Simulation summary

orthorhombic Cu₉Al₂₇As₁₈TeSe₁₇ (100) (space group No. 25) was studied in r²SCAN, where its surface energy equals 0.75 J m-2.
CdIn2GeN4 (space group I-42m) was studied in r²SCAN, where its formation enthalpy equals -0.09 eV/atom.
Tl2Zr(BO3)2 (space group R-3m) was studied in HSE06, where its calculated smallest direct gap equals 4.78 eV and its calculated band-gap energy (incl. SOC) equals 4.52 eV.
chalcopyrite LiInTe₂ was studied in r2SCAN+rVV10, where its formation enthalpy equals -0.75 eV/atom.
trigonal Ti₂N (10-11) (space group No. 162) was studied in r²SCAN, where its surface energy equals 2.40 J m-2.
HfVF6 (space group Fm-3m) was studied in r²SCAN, where its maximum local magnetic moment equals 2.25 μ_B, its saturation magnetization equals 0.00 T and its energy of the lowest non-ferromagnetic order relative to the ferromagnetic state equals -4 meV per magnetic atom.
tetragonal PbMg₃Ga₈Sn₄N₁₆ (space group No. 119) was studied in r2SCANh, where its formation enthalpy equals -0.37 eV/atom.
HgZn2Te3 (space group Cc) was studied in HSE06, where its calculated smallest direct gap equals 1.43 eV and its calculated band-gap energy (incl. SOC) equals 1.13 eV.
The (021) surface of CaHf3N4 (space group Cmmm) was studied in r²SCAN (remark: on (021), O next to Hf, H to N), where its r2SCAN dissociative adsorption energy of H₂O (adjacent fragments) equals -1.52 eV.
hexagonal Gd₂OSeF₂ (space group No. 176) was studied in r²SCAN, where its formation enthalpy equals -3.67 eV/atom.
hexagonal LiNi₆Ga₆ (space group No. 191) was studied in r²SCAN, where its calculated energy band gap equals 0.00 eV.
trigonal La₃Ga₅ZrO₁₄ (space group No. 150) was studied in HSE06, where its calculated smallest direct gap equals 5.66 eV, its calculated band-gap energy (incl. SOC) equals 5.58 eV, its density ρ equals 5.82 g/cm3 and its formation energy with respect to competing phases equals -1 meV/atom.
Within r²SCAN, triclinic In₅SnSb₃Te (03-1) (space group No. 1) is found to have a surface energy of 0.43 J m-2.
Within r²SCAN, orthorhombic Sc₆Co₂Al (space group No. 71) is found to have a density ρ of 3.91 g/cm3, a formation energy with respect to competing phases of 13 meV/atom, a cohesive energy of the solid of 4.38 eV/atom and a density of states at the Fermi energy of 0.85 per eV per atom.
monoclinic SbTeSe (space group No. 12) was studied in r2SCAN+D4, where its magnetization M equals 0.00 Bohr magnetons per atom.
tetragonal CuZn₂AlSe₄ (space group No. 121) was studied in HSE06, where its cell volume per atom equals 22.6 Å3/atom.
Within r2SCAN+rVV10, orthorhombic HgCdPI (space group No. 51) is found to have a formation enthalpy of -0.31 eV/atom.
Within HSE06, rhombohedral SrSn₂P₂ (space group No. 166) is found to have a calculated energy band gap of 0.07 eV.
Within HSE06, rhombohedral K₅CuSb₂ (space group No. 166) is found to have a calculated smallest direct gap of 1.56 eV and a calculated band-gap energy (incl. SOC) of 1.24 eV.
Within r²SCAN, orthorhombic Ga₂IrO₆ (space group No. 58) is found to have an elongation of the Wulff shape of 1.09, a particle flatness (Wulff model) of 1.447, a mean surface energy of the equilibrium morphology of 0.70 J m-2 and a 5 nm particle formation energy of -1.297 eV/atom.
NbIr (space group Pmma) was studied in r²SCAN, where its cell volume per atom equals 15.9 Å3/atom. Experiment gives NbIr (P4/mmm) a volume of 15.66 Å³/atom (diffraction).
monoclinic Ta₅W₅Mo₂ (space group No. 12) was studied in r²SCAN, where its formation enthalpy equals -0.12 eV/atom.
Within r²SCAN, tetragonal NaI₃O₈ (space group No. 81) is found to have a density ρ of 4.61 g/cm3, a formation energy with respect to competing phases of -16 meV/atom and a cohesive energy of the solid of 2.84 eV/atom.
monoclinic InGaTe (space group No. 11) was studied in r2SCAN+rVV10, where its magnetization M equals 0.00 Bohr magnetons per atom.
The (321) surface of V6MnGa (space group Pm-3) was studied in r²SCAN, where its E_vac − EF equals 4.03 eV.
cubic AlV₂O₄ was studied in r²SCAN, where its compression modulus equals 217 GPa.
tetragonal Th₂Al (112) (space group No. 140) was studied in r2SCAN+rVV10, where its surface energy equals 1.50 J m-2.
tetragonal HfTiSb (112) (space group No. 139) was studied in r²SCAN (remark: on (112), O next to Hf, H to Hf and Ti), where its activation barrier Ea for H₂O(ads) dissociation calculated with the r2SCAN functional equals 0.36 eV and its r2SCAN TS energy for H₂O dissociation relative to the gas-phase molecule and clean surface equals -0.525 eV.
Within r²SCAN, orthorhombic MoCoP (space group No. 62) (remark: the magnetic order is undecided) is found to have a magnetization M of 0.05 Bohr magnetons per atom.
calcite-type ZnCO₃ was studied in r²SCAN, where its formation enthalpy equals -1.57 eV/atom. When ZnCO3 (R-3c) is measured, the formation enthalpy is -812.78 kJ/mol (smithsonite, 298 K).
rhombohedral Pb₆InTe₈ (space group No. 148) was studied in r2SCAN+rVV10, where its calculated energy band gap equals 0.00 eV.
tetragonal Nb₃As (space group No. 86) was studied in r²SCAN, where its compression modulus equals 192 GPa.